First-principles data

## In8P7As (Fmm2)
PET-OMAD-S (machine-learned potential) results
remark: without LO-TO splitting
highest optical phonon frequency at Γ: 335 1/cm

## B1 rubidium chloride, keeping the KCl lattice
r2SCAN meta-GGA results
remark: without LO-TO splitting
highest optical phonon frequency at Γ: 168 1/cm
measured: RbCl (Fm-3m): highest zone-centre phonon = 118 cm⁻¹ (film, far-infrared transmission)

## SnSb (tin antimonide) (P6/mmm), external pressure of 1.5 GPa
PET-OMat-S (machine-learned potential) results
remark: without LO-TO splitting
highest optical phonon frequency at Γ: 123 1/cm

## Sc2AlGa3N6 (scandium aluminum gallium nitride) (Cm)
MACE-MPA-0 (machine-learned potential) results
remark: without LO-TO splitting
highest optical phonon frequency at Γ: 624 1/cm

## CdZnAsI (R3m), -3% biaxial strain parallel to (0001), zero out-of-plane strain
DFT (PBEsol) results
remark: without LO-TO splitting
highest optical phonon frequency at Γ: 263 1/cm

## ordered Hg0.25Zn0.75S (Pm), +1% equibiaxial strain in (010)
PET-OMAD-S (machine-learned potential) results
remark: without LO-TO splitting
highest optical phonon frequency at Γ: 332 1/cm

## MgAl2SiO6 (P-6m2)
MACE-MPA-0+D3(BJ) (machine-learned potential) results
remark: without LO-TO splitting
highest optical phonon frequency at Γ: 963 1/cm

## SnMoS4 (tin molybdenum sulfide) (P-6m2), +4.5% uniaxial strain parallel to [0001]
DFT-LDA results
remark: without LO-TO splitting
highest optical phonon frequency at Γ: 432 1/cm